Computed values

We ran PBEsol on fcc cobalt and found that its Debye temperature from elastic wave velocities is 533.1 K. Experiment gives Co (Fm-3m) a Debye temperature of 410 K (cubic).
When YSc2InN4 (Pmmm) is calculated with PBEsol (remark: doubtful), the direction-averaged hole mass mh (harmonic mean) is 0.569 m₀.
We ran PBE0@PBE on matlockite-type ClFSr (P4/nmm) ([100] axis strained by +3%, remaining dimensions unchanged) and found that its calculated lowest direct bandgap is 8.137 eV.
When ordered W0.25Mo0.75S1.5Se0.5 (P3m1) ((0001)-plane biaxial strain: +1%) is calculated with PBE+D3(BJ), the strain component in the direction normal to (0001) is -0.350 %.
When palladium silicide (P63/mmc) is calculated with PBEsol, the cell volume per atom is 14 Å³ per atom. As measured, Pd2Si (P-62m) has a volume of 13.94 Å³/atom (diffraction).
When ordered Sc0.5In0.5N (P-3m1) is calculated with PBEsol, the conduction-band effective mass is 0.38 m₀.
When ordered Sn0.25Si0.75O2 (C2) is calculated with PBEsol, the cell volume per atom is 16 Å³ per atom.
We ran PBEsol on ordered NiP0.5As0.5 (Amm2) and found that its maximum distance from P to its first-shell neighbors is 2.371 Å.
We ran PBE on ordered Mg0.5Zn0.5O (P3m1) and found that its E − E(Pmc21) is 2.29 meV atom⁻¹.
We ran PBEsol on GeMn3 (Pm-3m) (keeping the Ni3Ge lattice) (remark: without LO-TO splitting) and found that its highest phonon wavenumber at q = 0 (without LO–TO splitting) is 340 cm^-1.
When Al2NP (P3m1) is calculated with PBE, the stiffness matrix element C44 is 51.75 GPa.
When a sheet of PbBi2Se4 is calculated with r²SCAN, the calculated lowest direct bandgap is 1.421 eV.